At the r2SCAN level, Co2Ni4Cu in R-3m shows an elastic constant (C11) of 394 GPa, an elastic constant (C12) of 149 GPa, an elastic constant (C13) of 109 GPa, an elastic constant (C33) of 383 GPa, an elastic constant (C44) of 71.7 GPa and an elastic constant (C14) of 39.0 GPa.
At the r2SCAN level, monoclinic Ag1 In3 La2 in Cm shows an elastic constant (C44) of 37.9 GPa, an elastic constant (C55) of 24.7 GPa, an elastic constant (C66) of 40.3 GPa, an elastic constant (C15) of -0.4 GPa, an elastic constant (C25) of 7.8 GPa and an elastic constant (C35) of 3.0 GPa.
According to r2SCAN, Ca2ZnAl2 in C2/m has an elastic constant (C44) of 37.7 GPa, an elastic constant (C55) of 26.7 GPa, an elastic constant (C66) of 27.3 GPa, an elastic constant (C15) of -2.1 GPa, an elastic constant (C25) of 3.0 GPa and an elastic constant (C35) of 2.3 GPa.
According to r2SCAN, orthorhombic Mg6 Pd1 in Cmcm has an elastic constant (C44) of 39.5 GPa, an elastic constant (C55) of 19.2 GPa and an elastic constant (C66) of 31.5 GPa.
According to r2SCAN, monoclinic Sb5 Sc6 Se1 in C2/m has an elastic constant (C46) of 17.1 GPa.
According to r2SCAN, orthorhombic Mg3 Ni2 Sc2 in Cmmm has an elastic constant (C11) of 75.6 GPa, an elastic constant (C12) of 52.1 GPa, an elastic constant (C13) of 61.9 GPa, an elastic constant (C22) of 80.9 GPa, an elastic constant (C23) of 32.0 GPa and an elastic constant (C33) of 92.7 GPa.
According to r2SCAN, monoclinic Ca3 P4 Sr2 in P2$_{1}$/c has an elastic constant (C11) of 86.1 GPa, an elastic constant (C12) of 22.6 GPa, an elastic constant (C13) of 32.4 GPa, an elastic constant (C22) of 101 GPa, an elastic constant (C23) of 32.7 GPa and an elastic constant (C33) of 106 GPa.
According to r²SCAN+U+rVV10, sinkankasite (MnAl(HPO$_{4}$)$_{2}$(OH)·6H$_{2}$O) has an elastic constant (C24) of 1.8 GPa, an elastic constant (C25) of -0.8 GPa, an elastic constant (C26) of -3.3 GPa, an elastic constant (C34) of -4.0 GPa, an elastic constant (C35) of 1.9 GPa and an elastic constant (C36) of -0.7 GPa.
At the r²SCAN+rVV10 level, triclinic CuC$_{4}$N$_{10}$H$_{10}$Br$_{2}$ in P$\bar{1}$ shows an elastic constant (C44) of 12.8 GPa, an elastic constant (C55) of 17.0 GPa, an elastic constant (C66) of 12.3 GPa, an elastic constant (C14) of -1.0 GPa, an elastic constant (C15) of -3.1 GPa and an elastic constant (C16) of -6.1 GPa.
At the r²SCAN+U+rVV10 level, orthorhombic Br3 Fe1 K1 in Pnma shows an elastic constant (C44) of 15.8 GPa, an elastic constant (C55) of 12.6 GPa and an elastic constant (C66) of 19.8 GPa.
According to r²SCAN+rVV10, monoclinic C$_{3}$H$_{9}$Cl$_{4}$SSb in C2/c has an elastic constant (C11) of 23.6 GPa, an elastic constant (C12) of 13.7 GPa, an elastic constant (C13) of 8.3 GPa, an elastic constant (C22) of 19.5 GPa, an elastic constant (C23) of 11.3 GPa and an elastic constant (C33) of 19.2 GPa.
According to r2SCAN, triclinic Cu1 Mo1 O4 in P$\bar{1}$ has an elastic constant (C45) of 4.0 GPa, an elastic constant (C46) of 2.7 GPa and an elastic constant (C56) of 8.5 GPa.
According to r2SCAN, tetragonal Al4 Cu1 Ir5 in P4/mmm has an elastic constant (C11) of 410 GPa, an elastic constant (C12) of 172 GPa, an elastic constant (C13) of 175 GPa, an elastic constant (C33) of 395 GPa, an elastic constant (C44) of 145 GPa and an elastic constant (C66) of 147 GPa.
According to r2SCAN, monoclinic K$_{2}$Mg(SeO$_{4}$)$_{2}$·6H$_{2}$O in P2$_{1}$/c has an elastic constant (C46) of 0.0 GPa.
At the r²SCAN+rVV10 level, monoclinic La3 N1 Pt1 Te1 in P2$_{1}$/m shows an elastic constant (C11) of 63.6 GPa, an elastic constant (C12) of 36.4 GPa, an elastic constant (C13) of 27.3 GPa, an elastic constant (C22) of 94.0 GPa, an elastic constant (C23) of 24.8 GPa and an elastic constant (C33) of 66.2 GPa.
According to r2SCAN, orthorhombic Ir3 La4 Ni1 in Pmm2 has an elastic constant (C44) of 33.6 GPa, an elastic constant (C55) of 19.0 GPa and an elastic constant (C66) of 18.5 GPa.
At the r²SCAN+rVV10 level, monoclinic Hf1 Se6 V2 in C2/m shows an elastic constant (C11) of 41.5 GPa, an elastic constant (C12) of 18.5 GPa, an elastic constant (C13) of 36.6 GPa, an elastic constant (C22) of 120 GPa, an elastic constant (C23) of 19.7 GPa and an elastic constant (C33) of 58.8 GPa.
At the r2SCAN level, orthorhombic Ca2 Cu1 N1 in Cmcm shows an elastic constant (C11) of 109 GPa, an elastic constant (C12) of 28.4 GPa, an elastic constant (C13) of 31.3 GPa, an elastic constant (C22) of 78.9 GPa, an elastic constant (C23) of 36.1 GPa and an elastic constant (C33) of 128 GPa.
According to r2SCAN, HgCr2S4 in Fd-3m has an elastic constant (C11) of 118 GPa, an elastic constant (C12) of 73.6 GPa and an elastic constant (C44) of 45.1 GPa.
According to r2SCAN, monoclinic Cu1 Mo2 O8 Sb1 in C2/c has an elastic constant (C46) of 0.1 GPa.
At the r2SCAN level, monoclinic Au2 Ge2 Sr3 in C2/m shows an elastic constant (C46) of 3.0 GPa.
According to r²SCAN+U, Ca2NbWO6 in P21/c has an elastic constant (C44) of 77.5 GPa, an elastic constant (C55) of 63.8 GPa, an elastic constant (C66) of 116 GPa, an elastic constant (C15) of 6.0 GPa, an elastic constant (C25) of 11.8 GPa and an elastic constant (C35) of -23.5 GPa.
According to r²SCAN+rVV10, C8H14ClNO in P21 has an elastic constant (C11) of 24.3 GPa, an elastic constant (C12) of 9.1 GPa, an elastic constant (C13) of 11.0 GPa, an elastic constant (C22) of 19.2 GPa, an elastic constant (C23) of 9.7 GPa and an elastic constant (C33) of 22.3 GPa.
At the r2SCAN level, orthorhombic Mg1 Si2 Sr1 in Pnma shows an elastic constant (C11) of 121 GPa, an elastic constant (C12) of 24.5 GPa, an elastic constant (C13) of 27.2 GPa, an elastic constant (C22) of 118 GPa, an elastic constant (C23) of 21.1 GPa and an elastic constant (C33) of 126 GPa.
According to r2SCAN, monoclinic Co2 In3 La3 in C2/m has an elastic constant (C46) of -3.0 GPa.
At the r2SCAN level, monoclinic Au4 Ba1 Ge2 in C2/m shows an elastic constant (C46) of -0.5 GPa.
According to r2SCAN, rutile ZnF2 in P42/mnm has an elastic constant (C11) of 133 GPa, an elastic constant (C12) of 105 GPa, an elastic constant (C13) of 97.7 GPa, an elastic constant (C33) of 206 GPa, an elastic constant (C44) of 37.9 GPa and an elastic constant (C66) of 85.9 GPa. In the lab, ZnF2 (P42/mnm) shows a C11 of 125.5 GPa, a C12 of 91.8 GPa, a C13 of 83 GPa, a C33 of 192.2 GPa, a C44 of 39.5 GPa and a C66 of 80.7 GPa.
According to r2SCAN, orthorhombic Ge4 Ni4 Sc2 Y1 in Immm has an elastic constant (C44) of 79.7 GPa, an elastic constant (C55) of 80.9 GPa and an elastic constant (C66) of 92.8 GPa.
According to r²SCAN+U, tetragonal Mo2 O7 Sm2 in I4$_{1}$/a has an elastic constant (C11) of 311 GPa, an elastic constant (C12) of 141 GPa, an elastic constant (C13) of 134 GPa, an elastic constant (C33) of 309 GPa, an elastic constant (C44) of 89.1 GPa and an elastic constant (C66) of 93.1 GPa.
At the r²SCAN+U level, tetragonal Ag1 Co1 O4 P1 in I$\bar{4}$ shows an elastic constant (C11) of 108 GPa, an elastic constant (C12) of 68.2 GPa, an elastic constant (C13) of 72.5 GPa, an elastic constant (C33) of 78.9 GPa, an elastic constant (C44) of 16.6 GPa and an elastic constant (C66) of 17.8 GPa.
According to r2SCAN, orthorhombic Cu2 O5 Sr2 in Ima2 has an elastic constant (C44) of 62.0 GPa, an elastic constant (C55) of 47.1 GPa and an elastic constant (C66) of 44.0 GPa.
According to r2SCAN, monoclinic Ba1 Pt2 Sb2 in C2/m has an elastic constant (C46) of 19.5 GPa.